| Compound | Symmetry | System | Method | Remark | Result | lab value |
|---|---|---|---|---|---|---|
| BaNb2O6 | Pbam | - | HISS | - | theoretical minimum vertical band gap 5.495 eV; G_VRH 67.27 GPa; Young's modulus (Voigt–Reuss–Hill average) 173.6 GPa; Poisson's ratio from the Hill-averaged bulk and shear moduli 0.290; polycrystalline P-wave velocity 6.338 km/s; speed of sound (shear waves, polycrystal) 3.444 km/s | BaNb2O6 (C2221): band gap 3.84 eV (powder, diffuse reflectance) |
| NaLaSrSSe₂ | Cmcm | - | vdW-DF-C09 | doubtful: it includes the strain energy of another functional's geometry | heat of formation -1.9 eV per atom | - |
| 2H-NbSe₂ | - | +4.5% biaxial strain in the (0001) plane, other dimensions held | r2SCAN+rVV10 | - | theoretical band gap 0.0 eV | unstrained NbSe2 (P63/mmc): band gap 0 eV (a metal, no gap) |
| ZnCuPtSr | R3m | +2.4% uniaxial strain along [1-100] | DFT (PBEsol) | - | lowest optical-branch frequency at the BZ center (negative for an imaginary mode) 66.09 cm⁻¹ | - |
| Zn₄La₂SrBaSi₄ | C2/m | - | PET-OMat-S (machine-learned potential) | - | speed of sound (shear waves, polycrystal) 2.911 km/s; Debye characteristic temperature from elastic data 331.0 K | - |
| BaSrCa2O2Te2 | P3m1 | +2.4% biaxial strain in the (0001) plane | r2SCAN meta-GGA | - | εzz (z normal to the (0001) plane) -2.458 % | - |
| CoS | F-43m | - | OFR2 | - | theoretical band gap 0.0 eV | - |
| Ga2AlPAs2 | P3m1 | +1.5% biaxial strain in the (0001) plane | GFN1-xTB (tight binding) | - | elastic strain energy 4.064 meV atom⁻¹; average in-plane stress (σxx + σyy)/2 (tensile > 0) 1.884 GPa | - |
| CsIrSe2 | P63/mmc | - | optB88-vdW | - | lowest optical-branch frequency at the BZ center (negative for an imaginary mode) 32.45 cm⁻¹ | - |
| TaFeTeSe₂ | Pm | - | r2SCAN meta-GGA | not the ground state | density of states within about 0.4 eV of the Fermi energy 0.344 states/eV per atom; spin polarisation in the vicinity of the Fermi level -52.99 %; maximum site-projected spin moment 2.990 μB | - |
| ordered Mg₀.₂Cd₀.₈Se | R3m | +2.4% biaxial strain in the (0001) plane | r2SCAN meta-GGA | without LO-TO splitting | highest phonon wavenumber at q = 0 (without LO–TO splitting) 293 cm⁻¹ | - |
| SrGe2Br5Cl | Cm | - | PET-OMAD-S (machine-learned potential) | without LO-TO splitting | highest phonon wavenumber at q = 0 (without LO–TO splitting) 192 cm⁻¹ | - |